At the r2SCAN+rVV10 level, C6H18Cl4CoN2 [P-1] shows a volume of 11 Å³ per atom. In experiments on it, the volume is 11.26 Å³/atom (183 K, diffraction).
According to r2SCAN+U, Cs5CdNi4F15 (cesium cadmium nickel fluoride) [P63/mmc] has a volume of 17 Å³ per atom.
According to r2SCAN, CaPdGa3 intermetallic [I4mm] has a volume of 19 Å³ per atom.
According to r2SCAN+rVV10, K4SrCl6 (potassium strontium chloride) [R-3c] has a volume of 30 Å³ per atom.
At the r2SCAN level, HfAu3 intermetallic [Pmmn] shows a volume of 18 Å³ per atom.
At the r2SCAN level, Sr2Au5Zn2 intermetallic [P4/mmm] shows a volume of 22 Å³ per atom.
At the r2SCAN level, FrRb5F6 (francium rubidium fluoride) [C2/m] shows a volume of 24 Å³ per atom.
At the r2SCAN+rVV10 level, Rb3TeSe2 [P-62m] shows a volume of 41 Å³ per atom.
According to r2SCAN+rVV10, C20H13Cl2N3 [P-1] has a volume of 10 Å³ per atom.
According to r2SCAN+U+rVV10, Cu5AsBr12 [C2/m] has a volume of 25 Å³ per atom.
According to r2SCAN+rVV10, Ba4RhTeI2 [P2/m] has a volume of 41 Å³ per atom.
According to r2SCAN, Rh4AgIn5 intermetallic [P4/mmm] has a volume of 17 Å³ per atom.